First-principles data

8H-ZnS (-2.4% biaxial strain in the (10-10) plane) was studied in PBEsol, where its strain energy Es equals 9.735 meV per atom and its ⟨σ∥⟩ (tension positive) equals -3.421 GPa.
MgZrNi2 (P4/mmm) was studied in TPSS, where its atomic volume equals 15.5 A^3/atom.
Ge5Si (P-3m1) was studied in r²SCAN (remark: doubtful), where its c-axis component of the lattice thermal conductivity tensor at room temperature equals 28.71 W/m-K.
MoCl6 (R-3) (at 8 GPa) was studied in B1WC, where its theoretical electronic band gap equals 1.38 eV.
Within PBEsol, RhNiAl2 (Pmma) is found to have a density of 7.153 g/cc, an average distance from each atom to its closest neighbor of 2.497 angstrom, a length of lattice vector a of 4.160 angstrom, a lattice constant b of 2.892 angstrom, a unit cell dimension c of 8.319 angstrom and a shortest interatomic distance involving Rh of 2.533 angstrom.
Within PBEsol, ScAgSe2 (P-3m1) is found to have a frequency of the lowest Γ-point optical mode (negative values denote imaginary frequencies) of 63.37 cm-1, a mean κ_lat (T = 300 K) of 1.231 W/m-K, a lattice thermal conductivity perpendicular to the c axis at room temperature of 1.354 W/m-K, a c-axis component of the lattice thermal conductivity tensor at room temperature of 0.984 W/m-K and a directionally averaged lattice thermal conductivity at room temperature without isotope scattering of 1.233 W/m-K.
Within MACE-MPA-0 (machine-learned potential), Sr₂Ca₂SiGeO₈ (C2, No. 5) is found to have a modulus of rigidity (Hill average) of 38.24 GPa, a modulus of elasticity (Hill average) of 99.75 GPa, a highest Γ-point phonon frequency of the simulation cell of 855.9 cm-1, a ΔH_mix relative to Sr₄SiGeO₈ (F222) and Ca₄SiGeO₈ (F222) of 1.897 meV per atom, a Voigt-Reuss-Hill Poisson ratio ν_VRH of 0.304 and a polycrystalline longitudinal sound velocity of 5.959 km s⁻¹.
Ti₂NiB₂ (Cmmm, No. 65) was studied in r²SCAN, where its frequency of the lowest Γ-point optical mode (negative values denote imaginary frequencies) equals 209.3 cm-1.
Pb₆SiO₈ (F4̄3m, No. 216) was studied in PBEsol, where its atomic volume equals 19.7 A^3/atom.
Within r²SCAN, antiperovskite Sc₃SnC is found to have a DOS within ~0.2 eV of EF of 0.482 states/eV per atom, an intraband plasma frequency ωp (isotropic average) of 3.016 eV and a direction-averaged resistivity scaling figure of merit (ρ0λ) of 19.50 10⁻¹⁶ Ω m².
Within mBEEF, PtNi₂Si₄ (R3̄m, No. 166) is found to have a DOS within ~0.2 eV of EF of 0.256 states/eV per atom.
Within AM05, Cd₂HgZnSe₄ (P4̄m2, No. 115) is found to have an atomic volume of 27.5 A^3/atom.
Within HSE06, BaSrCa₂Sn₂ (Pmn2₁, No. 31) is found to have a theoretical lowest direct bandgap of 0.664 eV.
Within PET-MAD-S 1.6 (machine-learned potential), La₂PdGe (Amm2, No. 38) is found to have a bulk modulus of 54 GPa.
Heusler ScPd₂In (Fm3̄m, No. 225) (on the lattice of TiPd2In) was studied in HSE06, where its theoretical electronic band gap equals 0.00 eV.
Within SevenNet-0 (machine-learned potential), TiTaSb (I4/mmm, No. 139) (+5.4% shear strain between [001] and [110]) (remark: without LO-TO splitting) is found to have a highest optical phonon frequency at Γ of 186 cm-1.
Within r²SCAN, In₃GaAl₂P₆ (P3m1, No. 156) is found to have a frequency of the lowest Γ-point optical mode (negative values denote imaginary frequencies) of 40.18 cm-1, a mean κ_lat (T = 300 K) of 30.33 W/m-K, a lattice thermal conductivity perpendicular to the c axis at room temperature of 36.21 W/m-K and a directionally averaged lattice thermal conductivity at room temperature without isotope scattering of 30.57 W/m-K.
Within PBEsol, ScIn₂AlN₄ (Amm2, No. 38) is found to have a modulus of rigidity (Hill average) of 57.87 GPa, a modulus of elasticity (Hill average) of 153.8 GPa, a Voigt-Reuss-Hill Poisson ratio ν_VRH of 0.329, a polycrystalline longitudinal sound velocity of 6.499 km s⁻¹ and a transverse sound velocity vt of the polycrystalline aggregate of 3.279 km s⁻¹.
Within r²SCAN, BaMgCuAs₂ (I4̄m2, No. 119) is found to have a ρλ along the c-axis of 22.96 10⁻¹⁶ Ω m².
Pd₂Ge (P4/nmm, No. 129) was studied in MS0, where its atomic volume equals 15.1 A^3/atom.
PdAu₂In (I4̄m2, No. 119) was studied in r²SCAN, where its atomic volume equals 17.5 A^3/atom.
Hf₃N₄ (C2/m, No. 12) (-0.75% biaxial strain in the (001) plane) was studied in r²SCAN (remark: doubtful), where its static relative permittivity equals 39.9. When Hf3N4 (amorphous) is measured, the static permittivity is 30 (film, grown by atomic layer deposition).
K2Li2SeTe (P4mm) was studied in PBEsol, where its theoretical lowest direct bandgap equals 2.382 eV.
Within LDA, CoPd₅ (P6̄2m, No. 189) is found to have a DOS within ~0.2 eV of EF of 1.443 states/eV per atom, an electron spin polarization in an energy window around EF of -68.22 % and a maximum local spin moment of 2.101 Bohr magnetons.
Ti2MoB6 (P6/mmm) was studied in PBEsol, where its bulk modulus equals 288 GPa.
Within PBEsol, Pt₆Te₃Se (R3, No. 146) is found to have an atomic volume of 20.2 A^3/atom.
Within PBEsol+D3, rock-salt NaF (Fm-3m) (-3% biaxial strain in the (111) plane) is found to have an atomic volume of 11.7 A^3/atom. Experiment gives unstrained NaF (Fm-3m) a volume of 12.44 Å³/atom (303 K, diffraction).
Within r2SCAN+D3(BJ), GaS (C2/m) is found to have an atomic volume of 21.7 A^3/atom. As measured, GaS (P63/mmc) has a volume of 21.57 Å³/atom (diffraction).
Al₃N₂P (I4̄m2, No. 119) (on the lattice of Ga3N2P) was studied in HSE06, where its theoretical lowest direct bandgap equals 1.224 eV.
ZnMg₃S₃Se (R3m, No. 160) (+1.5% biaxial strain in the (11-20) plane, other dimensions held) was studied in HSE06, where its theoretical lowest direct bandgap equals 3.145 eV.
Within HSE06, ZnCo3Al2 (P4/mmm) is found to have a theoretical electronic band gap of 0.00 eV.
Within optB88-vdW, ZrAuIn (P6₃/mmc, No. 194) (remark: doubtful: it includes the strain energy of another functional's geometry) is found to have an E_f of -0.44 eV/atom.